With MS2, we obtain for α-La₂S₃ a ΔEf of -2.4 eV/atom. Experimentally, La2S3 (Pnma) has a formation enthalpy of -1287 kJ/mol (orthorhombic). With DFT-r2SCAN, we obtain for tetragonal PbTiO₃ a computed Eg^dir of 3.16 eV. With rVV10, we obtain for RbAuCl₄ in C2/c, no. 15 a V/N of 28 Å^3/atom. Experiment gives it a volume of 29.33 Å³/atom (diffraction). Calculations on defect chalcopyrite HgGa₂Se₄ with rev-vdW-DF2 yield a length of lattice vector a of 5.781 Å and a cell length c of 10.912 Å. Measurements on HgGa2Se4 (I-4) find a = 5.693, c = 10.826 Å (X-ray diffraction).